Computed values

thortveitite-type Cd2As2O7 (C2/m) was studied in GGA-PBEsol, where its a-axis lattice constant equals 6.983 Å, its cell parameter along the b axis equals 9.098 Å, its c-axis length equals 4.906 Å, its density equals 5.293 g/cm3, its mean nearest-neighbour (NN) spacing equals 1.800 Å and its conventional-cell β equals 101.6 °. Measurements on it find a = 6.945, b = 9.037, c = 4.853 Å (X-ray diffraction, on the paper's own axes).
rock-salt ZnO (Fm-3m) was studied in GGA-PBEsol, where its G_VRH equals 69.63 GPa, its aggregate Young's modulus Y (VRH) equals 186.0 GPa, its VRH Poisson's ratio equals 0.335, its isotropic aggregate VP equals 6.373 km/s, its polycrystalline shear wave velocity equals 3.171 km/s and its Debye temperature (elastic) equals 495.8 K. Measurements on ZnO (P63mc) find a Young's modulus of 119 GPa (ceramic, 298 K, 0.5% porosity), a Poisson's ratio of 0.345 (isotropic average of measured elastic constants) and a transverse speed of sound of 2945 m/s (single crystal, thickness shear mode). Measurements on ZnO (wurtzite, P63mc) find a shear modulus of 45 GPa and a Debye temperature of 416 K (calorimetric, low-temperature limit). Measurements on ZnO (zincite, P63mc) find a longitudinal speed of sound of 6.4 km/s.